Calculations on orthorhombic Cs₂Hg₃S₄ in Ibam with vdW-DF-cx yield a formation energy of -0.65 eV per atom.
Calculations on cubic NdN in Fm-3m with PBE0 yield a formation energy of -1.47 eV per atom. As measured, it has a formation enthalpy of -327 kJ/mol (rock salt).
Calculations on CuAl2-type Fe₂B with revPBE yield a formation energy of -0.30 eV per atom. When it is measured, the formation enthalpy is -17 kcal/mol (298 K).
With r2SCAN, we obtain for tetragonal Nb₅Si₃ in I4/mcm a formation energy of -0.74 eV per atom. In experiments on it, the formation enthalpy is -486 kJ/mol (298 K).
With HSE06, we obtain for brownmillerite Sr₂Co₂O₅ in Ima2 a formation energy of -2.06 eV per atom.
With r²SCAN+D3, we obtain for cubic Ba₂YTaO₆ in Fm-3m a formation energy of -3.52 eV per atom.
Calculations on CdSb-type ZnSb with PBE yield a formation energy of -0.02 eV per atom. Experimentally, ZnSb (Pbca) has a formation enthalpy of -3.5 kcal/mol (298 K).
Calculations on Ni2Mo3O8 in P63mc with PBE yield a formation energy of -1.53 eV per atom.
With PBEsol, we obtain for tetragonal EuIrGe₃ in I4mm a formation energy of -0.66 eV per atom.
Calculations on orthorhombic SiS₂ in Ibam with PBEsol yield a formation energy of -0.67 eV per atom. Experiment gives it a formation enthalpy of -250.6 kJ/mol (298 K).
Calculations on goslarite (ZnSO₄·7H₂O) with MS2 yield a formation energy of -1.09 eV per atom. In the lab, it shows a formation enthalpy of -735.6 kcal/mol for ZnSO4(H2O)7 (goslarite, 298 K).
With revPBE, we obtain for BaNd2ZnO5 in I4/mcm a formation energy of -2.58 eV per atom.
Calculations on Eu3Fe5O12 in Ia-3d with HSEsol yield a formation energy of -2.35 eV per atom.
Calculations on L21 Cu₂MnAl with rVV10 yield a formation energy of -0.10 eV per atom.
Calculations on tetragonal TmAu₂ in I4/mmm with r²SCAN+D3 yield a formation energy of -0.97 eV per atom.
With vdW-DF3-opt2, we obtain for spinel ZnCr₂O₄ a formation energy of -2.04 eV per atom. Measurements on it find a formation enthalpy of -1550 kJ/mol (298 K, thermochemical tables).
Calculations on orthorhombic IrS₂ in Pnma with BLYP yield a formation energy of -0.36 eV per atom. Experiment gives it a formation enthalpy of -133.1 kJ/mol (orthorhombic, 298 K).
With optB88-vdW, we obtain for tetragonal MnPt in P4/mmm a formation energy of -0.48 eV per atom.
With r2SCAN, we obtain for marcasite-type RuP₂ a formation energy of -0.69 eV per atom.
Calculations on hexagonal K₃SmGa₃B₁₂S₁₂I in P6₃22 with optB88-vdW yield a formation energy of -0.86 eV per atom.
With HSE06, we obtain for cubic Cs₂NaBiCl₆ in Fm-3m a formation energy of -1.71 eV per atom.
With RPBE, we obtain for triclinic AgBiP₂S₆ in P-1 (remark: it relaxed far from the starting structure) a formation energy of -0.24 eV per atom.
Calculations on orthorhombic CeNiC₂ in Amm2 with RPBE yield a formation energy of -0.21 eV per atom.
With PBE, we obtain for C15 HoRh₂ a formation energy of -0.75 eV per atom.
With revPBE, we obtain for monoclinic GaTe in C2/m (remark: it relaxed far from the starting structure) a formation energy of -0.42 eV per atom. Experimentally, it has a formation enthalpy of -78 kJ/mol (298 K, calorimetry).
Calculations on cubic EuRu₄Sb₁₂ in Im-3 with BLYP yield a formation energy of -0.19 eV per atom.
Calculations on orthorhombic SrMgSnSe₄ in Fdd2 with PBE0 yield a formation energy of -1.25 eV per atom.
Calculations on LiCa3OsO6 in R-3c with rVV10 yield a formation energy of -2.50 eV per atom.
Calculations on β-Cs₂SO₄ with rVV10 yield a formation energy of -1.98 eV per atom. Measurements on it find a formation enthalpy of -349.8 kcal/mol (298 K).
Calculations on delafossite CuAlO₂ in R-3m with r²SCANh yield a formation energy of -2.33 eV per atom.
Calculations on C40 CrSi₂ with r²SCAN+D4 yield a formation energy of -0.30 eV per atom. Experimentally, it has a formation enthalpy of -23.1 kcal/mol, or -0.334 eV/atom (298 K).
With r²SCAN+D4, we obtain for C15 ScAl2 in Fd-3m a formation energy of -0.53 eV per atom. When it is measured, the formation enthalpy is -141.6 kJ/mol (reaction calorimetry).